PBEsol predicts that white tin (tin) (-1.6% uniaxial strain along [110]) (remark: without LO-TO splitting) has a maximum zone-center phonon frequency (no LO-TO splitting) of 138 1/cm. In experiments on unstrained Sn (β-Sn, I41/amd), the highest zone-centre phonon is 132.5 cm⁻¹ (Γ5 mode, neutron scattering). vdW-DF-C09 predicts that Sn4CdS5 (I-4m2, No. 119) (remark: doubtful: it relaxed to a cell whose proportions differ from the given one's by over 8%; without LO-TO splitting) has a maximum zone-center phonon frequency (no LO-TO splitting) of 291 1/cm. PBE predicts that zinc-blende magnesium oxide (remark: without LO-TO splitting) has a maximum zone-center phonon frequency (no LO-TO splitting) of 478 1/cm. Measurements on MgO (rocksalt, Fm-3m) find a highest zone-centre phonon of 401 cm⁻¹ (powder, IR absorption). EAM (force field) gives WMo2 (P-3m1, No. 164) (-1.2% uniaxial strain along [0001]) (remark: without LO-TO splitting) a maximum zone-center phonon frequency (no LO-TO splitting) of 254 1/cm. MACE-MPA-0 (machine-learned potential) predicts that Gd2ScAlO6 (P4/mmm, No. 123) (remark: without LO-TO splitting) has a maximum zone-center phonon frequency (no LO-TO splitting) of 787 1/cm. MACE-MPA-0 (machine-learned potential) gives Hf4W2BN (P-3m1, No. 164) (remark: without LO-TO splitting) a maximum zone-center phonon frequency (no LO-TO splitting) of 448 1/cm. SevenNet-l3i5 (machine-learned potential) predicts that RuCoNi2 (C2/m, No. 12) (remark: without LO-TO splitting) has a maximum zone-center phonon frequency (no LO-TO splitting) of 305 1/cm. MEAM (force field) predicts that MnFe2Co2 (Imm2, No. 44) (remark: without LO-TO splitting) has a maximum zone-center phonon frequency (no LO-TO splitting) of 275 1/cm. r2SCAN gives KNbH3 (Pm-3m) (+2% biaxial strain in the (111) plane) (remark: without LO-TO splitting) a maximum zone-center phonon frequency (no LO-TO splitting) of 1262 1/cm. PBE gives ordered Sc0.25Al0.75N (P-43m, No. 215) (remark: without LO-TO splitting) a maximum zone-center phonon frequency (no LO-TO splitting) of 698 1/cm. PBE+D3(BJ) predicts that ordered Sn0.5Ge0.25Si0.25 (P-4m2, No. 115) (+0.5% biaxial strain in the (001) plane) (remark: without LO-TO splitting) has a maximum zone-center phonon frequency (no LO-TO splitting) of 324 1/cm. PBE gives CuAu-ordered In0.5Ga0.5Sb (remark: without LO-TO splitting) a maximum zone-center phonon frequency (no LO-TO splitting) of 195 1/cm.